[r²SCAN] Ba3GeO [Pm-3m]: mean atomic volume = 31 Å³/atom
[rVV10] C2N4O4S3 [C2/c]: mean atomic volume = 15 Å³/atom [experimental value: volume 15.61 Å³/atom (293 K, diffraction)]
[EAM (force field)] AgAuCu4 [C2/m]: mean atomic volume = 14 Å³/atom
[MS-PBEl] Li6MoO6 [R-3]: mean atomic volume = 10 Å³/atom
[HSE] ordered Mg0.5Cd0.5S [Pmn21]: mean atomic volume = 24 Å³/atom
[PET-OMat-S (machine-learned potential)] KRuO3 [Pm-3m]: mean atomic volume = 12 Å³/atom
[r²SCAN] Ni5PdIn9 [P31m]: mean atomic volume = 18 Å³/atom
[r²SCAN] HfWN2 [P-6], (10-10) plane strained biaxially by +0.8%: mean atomic volume = 12 Å³/atom
[r²SCAN] As3Se2S2 [C2/m]: mean atomic volume = 24 Å³/atom
[r²SCAN] Sr2TaNO3 [Immm], (001) plane strained biaxially by +1.5%: mean atomic volume = 15 Å³/atom
[CHGNet 0.3.0 (machine-learned potential)] ThCr2Si2-type BaRu2As2: mean atomic volume = 22 Å³/atom
[SevenNet-l3i5 (machine-learned potential)] MnAu2Ag6 [P-1], -1% [100] uniaxial strain: mean atomic volume = 18 Å³/atom
[SG4] ordered In0.5Ga0.5P0.5Sb0.5 [P2221], (001) plane strained biaxially by +1%: mean atomic volume = 27 Å³/atom
[LDA] Pt3AgIn2 [P4/mmm]: mean atomic volume = 16 Å³/atom
[GGA-PBEsol] TiCo2IrSi5 [P3m1], (0001) plane strained biaxially by +0.5%: mean atomic volume = 14 Å³/atom
[GFN1-xTB (tight binding)] HfTiV2N4 [Pmm2], +0.8% uniaxial strain along [001]: mean atomic volume = 9 Å³/atom
[GGA-PBEsol] Zr3Ti2VPd2 [C2]: mean atomic volume = 17 Å³/atom
[GGA-PBEsol] InSc2Al4N7 [R3m]: mean atomic volume = 12 Å³/atom
[LDA] LiCuAg2Cl4 [Fmm2]: mean atomic volume = 21 Å³/atom
[HSE] chalcopyrite AgTlTe2: mean atomic volume = 35 Å³/atom [experimental value: AgTlTe2 (I-4m2): volume 29.23 Å³/atom (diffraction)]
[HSE] KInBr3 [R3]: mean atomic volume = 38 Å³/atom
[HSE] Rb2BaSiSe4 [I-42m]: mean atomic volume = 37 Å³/atom
[PET-OMat-S (machine-learned potential)] RuIrCo [Pmm2]: mean atomic volume = 13 Å³/atom
[r²SCAN] PuRh3 [Pm-3m]: mean atomic volume = 16 Å³/atom [experimental value: volume 16.11 Å³/atom (diffraction)]